Simulation summary

OFR2 gives AlPt$_{2}$Pd (P4/mmm) a density of states within about 0.2 eV of the Fermi energy of 0.750 states/eV per atom and an avg. Fermi velocity v$_{F}$ of 3.834 10⁵ m/s.

PET-MAD-S 1.6 (machine-learned potential) gives GaIn$_{3}$N$_{2}$As$_{2}$ (Pmm2) a θ$_{D}$ from the mean sound velocity of 300.7 K.

r²SCAN gives InKSe (Cmcm) a volume per atom of 31.6 Å^3/atom.

MS2 gives trigonal Se (P3121) (+3% uniaxial strain along [11-20]) a m$_{e}$* of 0.25 mₑ.

GGA-PBEsol predicts that Nb$_{3}$Ta$_{8}$ (C2/m) (pressurized to 3 GPa) has a volume per atom of 17.4 Å^3/atom.

DFT-LDA predicts that Cu$_{2}$Ge (P$\bar{6}$2m) has a volume per atom of 13.3 Å^3/atom.

In experiments on unstrained Zn2GeO4 (R-3), the highest zone-centre phonon is 802 cm⁻¹ (micro-Raman). PET-OMAD-S+D3(BJ) (machine-learned potential) predicts that Zn$_{2}$GeO$_{4}$ (R$\bar{3}$) ([0001] axis strained uniaxially by -1%) (remark: without LO-TO splitting) has a maximum zone-center phonon frequency (no LO-TO splitting) of 782 cm^-1.

As measured, MnCu2GeSe4 (orthorhombic, Pmn21) has a density of 5.29 g/cm³ (calculated from lattice parameters). r²SCAN predicts that MnCu$_{2}$GeSe$_{4}$ (I$\bar{4}$2m) has an a-axis lattice constant of 5.680 Å, a unit-cell edge length c of 11.06 Å, a density of 5.308 g cm⁻³ and a ⟨d$_{NN}$⟩ of 2.422 Å.

r2SCAN-L predicts that InCuHf (P$\bar{6}$2m) (ε$_{biax}$ = +1.5% in the (0001) plane) has a volume per atom of 18.3 Å^3/atom.

r²SCAN predicts that Zn$_{3}$Hg$_{3}$Se$_{4}$Te$_{2}$ (P3m1) has an a-axis lattice constant of 4.281 Å, a unit-cell edge length c of 21.15 Å, a density of 6.772 g cm⁻³, a ⟨d$_{NN}$⟩ of 2.568 Å, a d$_{min}$(Te–first shell) of 2.631 Å and a longest Te bond length in the first coordination shell of 2.783 Å.

r²SCAN predicts that Zn$_{7}$Mn$_{6}$ (R$\bar{3}$m) (remark: not the ground state; doubtful: two programs disagree under PBEsol) has a net magnetization of 1.78 μB per atom.

HSE06+BSE gives BaSiN$_{2}$ (I$\bar{4}$2d) a 589 nm refractive index with excitonic contributions included of 2.476.

PBEsol+DMFT gives V2Cr2Al5 (Immm) (+1% biaxial strain in the (001) plane) a maximum dynamically screened moment of a d shell in the paramagnetic state of 1.230 Bohr magnetons, a largest unscreened (instantaneous) d-shell local moment of 2.380 Bohr magnetons and a mass enhancement m*/m of 1.994.

MACE-MPA-0 (machine-learned potential) predicts that FeMnGe (Pmmn) has an isotropic shear modulus μ (Hill approximation) of 46.40 GPa, an aggregate Young's modulus Y (VRH) of 124.7 GPa, a Poisson's ratio (Hill) of 0.344, a polycrystalline longitudinal sound velocity of 5.064 km/s, a polycrystalline transverse sound velocity of 2.471 km/s and a θ$_{D}$ from the mean sound velocity of 348.3 K.

MACE-MPA-0 (machine-learned potential) predicts that In$_{2}$Ir$_{2}$Ca (P2$_{1}$/m) has a lowest zone-center optical phonon frequency (negative if imaginary) of 29.18 cm^-1.

HISS gives Ni$_{2}$Pd$_{2}$CoMn (P2/m) ([010] axis strained uniaxially by -1.5%) (remark: doubtful: the cell isn't fully relaxed) a net magnetization of 1.42 μB per atom.

PBEsol+DMFT gives Co$_{2}$La$_{2}$Mg (Cmmm) ([001] axis strained uniaxially by -1.2%) a maximum dynamically screened moment of a d shell in the paramagnetic state of 0.382 Bohr magnetons, a largest unscreened (instantaneous) d-shell local moment of 1.476 Bohr magnetons and a mass enhancement m*/m of 1.439.

rMS-RPBEl gives Fe$_{2}$CrTiTa$_{4}$ (P4/mmm) (at the lattice parameters of Ta$_{4}$TiNbFe$_{2}$) a density of states within about 0.2 eV of the Fermi energy of 0.634 states/eV per atom, a near-E$_{F}$ spin polarization of 18.97 % and a maximum local spin moment of 1.140 Bohr magnetons.

Experimentally, unstrained CdKF3 (Pnma) has a refractive index of 1.46 (at 589 nm). GW (G0W0 from r2SCAN) predicts that cubic CdKF$_{3}$ (Pm$\bar{3}$m) (at the lattice parameters of RbCdF$_{3}$) has a strong optical absorption onset E$_{onset}$ at 10 μm⁻¹ of 8.316 eV, a R at 589 nm of 2.698 %, a refractive index n (λ = 589 nm) of 1.393, a k at 589 nm of 0.000, a refractive index n (λ = 193 nm) of 1.481 and a k at 193 nm of 0.000.

GGA-PBEsol predicts that Al$_{5}$ZrC$_{4}$ (P3m1) has a formation energy of 0.09 eV atom⁻¹.

r2SCAN+D3(BJ) predicts that Sn$_{2}$ZrS$_{4}$Se$_{2}$ (C2/m) (ε$_{biax}$ = -1.5% in the (001) plane) has a strain energy E$_{s}$ of 5.225 meV per atom and an average of the two in-plane principal stresses (tension taken as positive) of -2.318 GPa.

SevenNet-0 (machine-learned potential) predicts that PdBaPO$_{6}$ (P312) has a formation energy of -1.60 eV atom⁻¹.

Experimentally, unstrained LaTaN2O (alloy, Imma) has a band gap of 2.0 eV (optical measurement). HSE03 gives LaTaN2O (Fmmm) (-3% uniaxial strain along [100]) a calculated smallest direct gap of 1.470 eV.

GGA-PBEsol predicts that AlPtLaO$_{6}$ (P312) (ε$_{biax}$ = -3% in the (10$\bar{1}$0) plane) has a calculated E$_{g}$ of 0.00 eV.

r2SCAN+SOC predicts that MoTi$_{3}$C$_{4}$ (I4/mmm) has a formation energy of -0.84 eV atom⁻¹.

r²SCAN predicts that Bi$_{2}$In$_{2}$Au$_{5}$Co (P3m1) (pressurized to 2 GPa) has a change in cell volume of -2.271 %.

B1WC predicts that PbMgSe$_{2}$ (C2/m) has a calculated smallest direct gap of 2.135 eV.

HSE predicts that AuBaP (P$\bar{6}$m2) ([0001] axis strained uniaxially by +1.5%) has a density of states within about 0.2 eV of the Fermi energy of 0.063 states/eV per atom.

HSE gives Be2Cd3Se3Te2 (R3m) a calculated E$_{g}$ of 1.21 eV.

HISS predicts that PdCa$_{8}$ (Fm$\bar{3}$m) has a volume per atom of 41.2 Å^3/atom.

SevenNet-l3i5+D3(BJ) (machine-learned potential) predicts that Zr$_{2}$N$_{2}$O (I4/mmm) has a volume per atom of 18.1 Å^3/atom.

GGA-PBEsol gives Zn$_{5}$SSe$_{3}$Te (R3m) a calculated E$_{g}$ of 0.00 eV.